{"formula": "HfZrS2Se2", "case": "sheet, +1% biaxial strain in its plane", "xc": "GLLB-SC", "calculated minimum direct band gap [eV]": 1.750}
{"formula": "MoWS4", "sg": "P-6m2", "case": "-2% biaxial strain in the (0001) plane", "xc": "PBE0@PBE", "calculated bandgap [eV]": 2.00, "measured": "unstrained MoWS4 (alloy, P63/mmc): band gap 1.4 eV (photoluminescence at ambient conditions)"}
{"formula": "tetragonal ScAu2", "sg": "I4/mmm", "xc": "r2SCAN", "remark": "without LO-TO splitting", "highest optical phonon frequency at Γ [cm-1]": 213}
{"formula": "Ca3ZrSn2O9", "sg": "Cmmm", "case": "on the lattice of Pb3ZrSn2O9", "xc": "r2SCAN+rVV10", "remark": "doubtful", "harmonic average of the effective mass of holes over crystal directions [m₀]": 1.232}
{"formula": "trigonal VWSe2Te2", "sg": "P3m1", "xc": "LDA", "DOS near EF (about ±0.2 eV) [states/eV per atom]": 0.334, "spin polarization near EF [%]": -31.23, "largest local spin magnetic moment μ_spin [Bohr magnetons]": 0.830}
{"formula": "cubic MoCoSi", "sg": "F-43m", "xc": "PBEsol", "DOS near EF (about ±0.2 eV) [states/eV per atom]": 1.361, "average electron speed at the Fermi level [10⁵ m/s]": 1.880, "spin polarization near EF [%]": 29.90, "largest local spin magnetic moment μ_spin [Bohr magnetons]": 0.296}
{"formula": "ScGa2AlN4", "sg": "Pm", "xc": "r2SCAN+rVV10", "harmonic average of the effective mass of holes over crystal directions [m₀]": 2.157}
{"formula": "Pt2Pd2GeSi3", "sg": "Pm", "case": "-0.8% biaxial strain in the (001) plane", "xc": "PBEsol", "atomic volume [Å³ per atom]": 14.9}
{"formula": "tetragonal PbAl2ZrO6", "sg": "P4/mmm", "xc": "PBE", "remark": "doubtful", "harmonic average of the effective mass of holes over crystal directions [m₀]": 0.464}
{"formula": "orthorhombic MgCdHg2S4", "sg": "Pmm2", "xc": "PET-MAD-S 1.6 (machine-learned potential)", "formation enthalpy [eV/atom]": -0.73}
{"formula": "rhombohedral InScO3", "sg": "R3c", "xc": "MACE-MPA-0+D3(BJ) (machine-learned potential)", "atomic volume [Å³ per atom]": 12.4}
{"formula": "orthorhombic HfPtSi2", "sg": "Pmn2_1", "case": "biaxial ε∥ = -3.6%, (001) plane", "xc": "r2SCAN+rVV10", "DOS near EF (about ±0.2 eV) [states/eV per atom]": 0.309}
{"formula": "Re2MoO9", "sg": "P4/mmm", "case": "+4.5% biaxial strain in the (110) plane", "xc": "LDA", "unit-cell edge length a [angstrom]": 3.776, "length of lattice vector c [angstrom]": 11.78, "density [g/cc]": 6.073, "mean nearest-neighbor separation [angstrom]": 1.898, "minimum first-shell distance around Mo [angstrom]": 1.888, "maximum first-shell Mo–neighbour separation r_max [angstrom]": 2.019}
{"formula": "hexagonal CuC6", "sg": "P6/mmm", "xc": "LDA", "DOS near EF (about ±0.2 eV) [states/eV per atom]": 0.224}
{"formula": "trigonal Al4TeSeS2", "sg": "P3m1", "xc": "PBE+D3(BJ)", "density [g/cc]": 3.236, "mean nearest-neighbor separation [angstrom]": 2.438, "unit-cell edge length a [angstrom]": 3.725, "length of lattice vector c [angstrom]": 16.17, "average nearest-neighbor distance at the 4-coordinate Al site [angstrom]": 2.473}
{"formula": "orthorhombic NaCoCl3", "sg": "Cmcm", "xc": "PBEsol", "unit-cell edge length a [angstrom]": 3.556, "cell parameter along the b axis [angstrom]": 12.03, "length of lattice vector c [angstrom]": 8.942, "density [g/cc]": 3.269, "mean nearest-neighbor separation [angstrom]": 2.477, "minimum first-shell distance around Na [angstrom]": 2.786}